When L21 AlRu$_{2}$Nb is calculated with HISS (remark: doubtful), the computed E$_{g}$ (direct) is 0.954 eV.
When Al$_{2}$InAs$_{3}$ in I-4m2, No. 119 is calculated with HSE06, the computed E$_{g}$ (direct) is 1.879 eV.
We ran HSE06+D3 on magnesium telluride in P4/nmm, No. 129 and found that its computed E$_{g}$ (direct) is 2.664 eV. In experiments on MgTe (F-43m), the band gap is 3.6 eV.
When CsAgLi2Sn2S4 in Cm is calculated with HSE06, the computed E$_{g}$ (direct) is 2.598 eV.
When AlGa$_{3}$In$_{2}$N$_{6}$ in P3m1, No. 156 is calculated with sX-LDA, the computed E$_{g}$ (direct) is 1.406 eV.
When Zn$_{3}$BeS$_{3}$Se in R3m, No. 160 is calculated with DD-RSH-CAM, the computed E$_{g}$ (direct) is 4.066 eV.
We ran LDA on BiAgSeS in P3m1 (on the lattice of YAgSeS) (remark: doubtful: the gap is so narrow that the bands may be crossed or inverted) and found that its computed E$_{g}$ (direct) is 0.261 eV.
When InRbO$_{2}$ in R-3m, No. 166 is calculated with evGW0@PBEsol, the computed E$_{g}$ (direct) is 3.906 eV.
We ran r²SCAN+D3(BJ)-ATM on Cs3RbSe2 in P-4m2 (at 0.5 GPa) and found that its computed E$_{g}$ (direct) is 2.240 eV.
We ran HSE06 on Ga2Al2P3Sb in C2 and found that its computed E$_{g}$ (direct) is 1.770 eV and its directionally averaged hole effective mass (harmonic mean) is 0.259 mₑ.
When AlSiS in R-3m, No. 166 (under 4 GPa pressure) is calculated with optB88-vdW, the computed E$_{g}$ (direct) is 1.645 eV.
We ran HSE06 on TlPS$_{3}$ in Immm, No. 71 and found that its computed E$_{g}$ (direct) is 2.892 eV.
We ran r2SCAN on trilithium niobate in I-42m, No. 121 and found that its computed E$_{g}$ (direct) is 5.837 eV.
When Cd3HgSe4 in R3m (on the lattice of Cd3HgS4) is calculated with r²SCAN0, the computed E$_{g}$ (direct) is 2.034 eV.
When Sr$_{2}$GeN$_{2}$F$_{2}$ in P-3m1, No. 164 is calculated with HSE06, the computed E$_{g}$ (direct) is 2.935 eV.
We ran B3LYP on CdRbP in P6$_{3}$/mmc, No. 194 (constrained to the KCdP lattice) and found that its computed E$_{g}$ (direct) is 1.396 eV.
We ran TASK on RbCsS in R-3m, No. 166 and found that its computed E$_{g}$ (direct) is 4.775 eV.
We ran LDA on Ba2HfS4 in I4/mmm and found that its computed E$_{g}$ (direct) is 0.653 eV.
We ran optB88-vdW on Sb$_{4}$Se$_{3}$ in Pnma, No. 62 and found that its computed E$_{g}$ (direct) is 1.196 eV.
When GaBNAs in Pmc2$_{1}$, No. 26 (constrained to the GaBNP lattice) is calculated with HSE06, the computed E$_{g}$ (direct) is 0.899 eV.
When B$_{3}$As$_{2}$Sb in I-4m2, No. 119 (-1% (001) biaxial strain) is calculated with HSE06, the computed E$_{g}$ (direct) is 1.618 eV.
We ran HSE06 on AuRb$_{2}$I in Fm-3m, No. 225 (constrained to the Cs$_{2}$AuI lattice) and found that its computed E$_{g}$ (direct) is 3.225 eV.
When Li$_{2}$SrGeS$_{2}$Se$_{2}$ in C2, No. 5 is calculated with LDA, the computed E$_{g}$ (direct) is 1.493 eV.
When ZnH$_{4}$O$_{2}$Br$_{2}$ in C2/m, No. 12 is calculated with HSE06, the computed E$_{g}$ (direct) is 4.867 eV.
When BaLaKF$_{6}$ in P3, No. 143 is calculated with HSE06, the computed E$_{g}$ (direct) is 9.058 eV, the Hill-averaged shear modulus G$_{H}$ is 28.24 GPa, the modulus of elasticity (Hill average) is 71.27 GPa, the C11 is 92.32 GPa, the C12 is 37.95 GPa and the C13 is 25.55 GPa.
When BaSrSn2S4 in P2/m (on the lattice of BaSrSn2Se4) is calculated with PBEsol, the computed E$_{g}$ (direct) is 1.224 eV.
When ZnCd$_{4}$Se$_{2}$Te$_{3}$ in R3m, No. 160 is calculated with AM05+U, the computed E$_{g}$ (direct) is 0.213 eV.
When Cd2Zn3Se3Te2 in R3m is calculated with HSE06, the computed E$_{g}$ (direct) is 0.927 eV and the directionally averaged hole effective mass (harmonic mean) is 0.319 mₑ.
We ran WC on β-cuprous mercuric iodide and found that its computed E$_{g}$ (direct) is 0.690 eV. When Cu2HgI4 (I-42m) is measured, the band gap is 1.96 eV (film, optical measurement).
We ran HSE12 on ZnAg$_{2}$SiS$_{2}$Se$_{2}$ in Fmm2, No. 42 and found that its computed E$_{g}$ (direct) is 2.087 eV and its directionally averaged hole effective mass (harmonic mean) is 0.704 mₑ.
When AlSBr in C2/m, No. 12 is calculated with DD-PBE0, the computed E$_{g}$ (direct) is 5.516 eV.
When Ag₂PbTiS₂Se₂ in C2 (cell parameters taken from Ag₂PbSnS₂Se₂) is calculated with HSE06, the computed E$_{g}$ (direct) is 1.759 eV.